Computed values

r2SCAN meta-GGA run on Al3CuPt4 (space group P2/m) finished: density = 13.60 g/cm³, nearest-neighbor distance averaged over all atoms = 2.604 Å, a = 4.509 Å, unit cell dimension b = 2.824 Å, lattice parameter c = 8.881 Å, angle between the a and c axes of the conventional cell = 93.32 °
r2SCAN+D3(BJ) run on C6H7NO3 (space group P2_1/m), at 1.5 gigapascals finished: calculated bandgap = 3.25 eV
DFT (PBEsol) run on Co5Cu4Ni (space group P3m1) finished: mean density of states in a window of roughly ±0.2 eV centred on E_F = 0.921 states/eV per atom, degree of spin polarisation around E_F = -61.77 %, maximum site-projected spin moment = 1.653 Bohr magnetons
HSE06 hybrid DFT run on Co4CuNiRu6 (space group P3m1) finished: calculated bandgap = 0.00 eV
r2SCAN meta-GGA run on Pb5SSe4SnTe (space group Cm) (remark: doubtful: it includes the strain energy of another functional's geometry) finished: enthalpy of formation = -0.58 eV per atom
r2SCAN meta-GGA run on C4NbTa3 (space group Fmm2) finished: V/N = 11.5 Å^3/atom
SevenNet-0 (machine-learned potential) run on Fe2Mn6Pd (space group C2/m) (remark: not the ground state; without LO-TO splitting) finished: maximum zone-center phonon frequency (no LO-TO splitting) = 270 cm-1
EAM (force field) run on CoCu7 (space group Fm-3m) (remark: not the ground state) finished: Hill shear modulus = 51.81 GPa, E_Hill = 137.8 GPa, elastic constant C11 = 170.0 GPa, elastic constant C12 = 117.3 GPa, elastic constant C44 = 81.23 GPa, Poisson's ratio (Voigt–Reuss–Hill average) = 0.330
GAM run on In2O7Si2 (space group Fd-3m), (001) biaxial strain, ε = +1% finished: electron effective mass m* = 0.27 m0
DFT (PBEsol) run on PdSr3 (space group P6_322) finished: V/N = 41.0 Å^3/atom
HSE06 hybrid DFT run on AgBa2O6Sb (space group I4/m), uniaxially strained by -2.4% along [001] finished: electron effective mass m* = 2.32 m0
SevenNet-l3i5 (machine-learned potential) run on Ca2F2Se (space group P-3m1), at the lattice parameters of Ca2SF2 finished: Hill shear modulus = 34.77 GPa, E_Hill = 90.61 GPa, elastic constant C11 = 112.6 GPa, elastic constant C12 = 53.24 GPa, elastic constant C13 = 57.85 GPa, elastic constant C33 = 128.2 GPa
r2SCAN+rVV10 run on Cl6HgMn (space group C2/m) finished: average distance from the Cl site to its first coordination shell = 2.281 Å
DFT-LDA run on Co2FeSn (space group P4/mmm), (001) biaxial strain, ε = +1.6% finished: net spin moment = 1.30 μB/atom [experimental value: Co2FeSn (Fm-3m): saturation moment per atom 1.295 μB (film, 5 K, magnetometry)]
DFT-LDA run on CrHfIr6 (space group P4/mmm) (remark: doubtful) finished: magneto-crystalline anisotropy energy per atom (positive values indicate an easy axis) = -0.039 meV per atom, K_u = -0.446 MJ/m³
DFT (PBEsol) run on Hf5TaC6 (space group C2/m) finished: mean density of states in a window of roughly ±0.4 eV centred on E_F = 0.173 states/eV per atom
SevenNet-0 (machine-learned potential) run on UIn3 (space group Pm-3m) finished: Hill shear modulus = 20.68 GPa, E_Hill = 56.31 GPa, Poisson's ratio (Voigt–Reuss–Hill average) = 0.362, longitudinal acoustic velocity (polycrystalline average) = 3.147 km/s, shear sound speed (polycrystalline) = 1.465 km/s, θ_D from the mean sound velocity = 167.8 K [experimental value: Debye temperature 174 K (AuCu3 type, powder, 0 K, calorimetric, approximate, not corrected for antiferromagnetic contribution, low-temperature specific heat)]
DFT-LDA run on MgGeO3 (space group P4mm) finished: V/N = 11.1 Å^3/atom [experimental value: MgGeO3 (C2/c): volume 10.88 Å³/atom (293 K, diffraction)]
DFT (PBEsol) run on Al6Cu3Fe6Mn (space group C2), (010) biaxial strain, ε = -0.5% finished: d_max from Cu to its first coordination shell = 2.951 Å, (010) out-of-plane strain = 0.273 %
EAM (force field) run on Co3Cu2Ni (space group P4mm), (001) biaxial strain, ε = +0.5% finished: E_strain = 0.260 meV per atom, average in-plane normal stress (+ tensile, − compressive) = 0.738 GPa
OFR2 run on S6Se4Sn3Ta2 (space group P3m1), at 1.5 gigapascals finished: mean density of states in a window of roughly ±0.4 eV centred on E_F = 0.268 states/eV per atom
DFT (PBEsol) run on Co6RhRu (space group Pmm2), (001) biaxial strain, ε = -2% (remark: doubtful) finished: E_strain = 14.11 meV per atom
HSE06 hybrid DFT run on O3SrZr (space group Cmcm) finished: a = 8.170 Å, unit cell dimension b = 8.252 Å, lattice parameter c = 8.229 Å, density = 5.431 g/cm³, nearest-neighbor distance averaged over all atoms = 2.192 Å, minimum first-shell coordination distance d_min of O = 2.089 Å [experimental value: O3SrZr (Pnma): density 5.48 g/cm³]
DFT (PBEsol) run on CuNpOP (space group P4/nmm), uniaxial strain ∥ [001]: +2.4%, transverse dimensions constant finished: mean density of states in a window of roughly ±0.2 eV centred on E_F = 1.389 states/eV per atom, degree of spin polarisation around E_F = 94.28 %, maximum site-projected spin moment = 2.717 Bohr magnetons, E_strain = 4.895 meV per atom, uniaxial stress (tension positive) = 4.604 GPa